First-principles data

Formula; Space group; Case; Method; Result; observed
hexagonal MnCoGe; P6_3/mmc; uniaxial strain ε = +3% along [11-20]; HSE06; "DOS near E_F (about ±0.2 eV) 0.338 states/eV per atom; spin polarization near E_F -23.07 %; maximum local spin moment 3.988 μB; ΔE vs. the undeformed cell 7.385 meV/atom; uniaxial normal stress (compression negative) 5.770 GPa"; MnCoGe (hexagonal Ni2In-type, P63/mmc): ordered moment 2.4 μB (for Mn, NMR)
CsAuCuTe2; Cmme; -; mTASK; DOS near E_F (about ±0.2 eV) 0.431 states/eV per atom; -
MoPt2-type VPt2; -; -; LDA; "DOS near E_F (about ±0.2 eV) 0.702 states/eV per atom; ⟨v_F⟩ 4.553 10⁵ m/s"; -
MnFe2Ge3; Cmmm; -; MS1; "DOS near E_F (about ±0.2 eV) 0.480 states/eV per atom; spin polarization near E_F -23.56 %; maximum local spin moment 2.357 μB"; -